WSi2 in #62, +0.8% biaxial strain in the (001) plane by r2SCAN => calculated band gap 0.00 eV [lab value: WSi2 (hexagonal, P6222): band gap 0.4 eV (film, resistivity vs temperature)]
Hf4ZrSnN8 in #38, +1.2% uniaxial strain along [010] by TASK => calculated band gap 0.86 eV
PbIn2Te4 in #97 by vdW-DF3-opt1 => calculated band gap 0.65 eV
Fe2NiB in #82, +1.5% uniaxial strain along [100] by HSE06 => calculated band gap 0.00 eV
SnS in I4/mmm by PBEsol => calculated band gap 0.00 eV [lab value: SnS (Pnma): band gap 1.06 eV (single crystal, 300 K, indirect, XPS and IPES)]
P in #166 by HSE06+D3 => calculated band gap 3.70 eV [lab value: P (black phosphorus (orthorhombic), Cmce): band gap 0.33 eV (4.4 K, scanning tunneling spectroscopy)]
PbCdSSe in #8, on the lattice of PbHgSSe by HSE06 => calculated band gap 1.21 eV
CoAg4Al3 in #6, on the lattice of CoAg4Cu3 by HSE06 => calculated band gap 0.00 eV
LiSn2Cl5 in #1, +1% biaxial strain in the (001) plane by HSE06 => calculated band gap 3.31 eV
FeIr2Al4 in #123 by PBEsol => calculated band gap 0.00 eV
Rb2PdNiH6 in P-3m1 by HSE06 => calculated band gap 0.68 eV
ordered Fe2In0.5Ga0.5N in #187 by HSE06 => calculated band gap 0.00 eV
C6H20Cl2N2O10 in #15, at 3 GPa by HSE06+D3(BJ) => calculated band gap 7.97 eV
Ga2PtNiN in P4/mmm, at 10 GPa by PBEsol => calculated band gap 0.00 eV
Au5In2Sn2 in P-3m1 by HSE06 => calculated band gap 0.00 eV
HfTe5 in #63, -3% uniaxial strain along [100] by rev-vdW-DF2 => calculated band gap 0.00 eV [lab value: unstrained HfTe5 (Cmcm): band gap 0.01 eV (single crystal, 4.2 K, magneto-infrared Landau level spectroscopy)]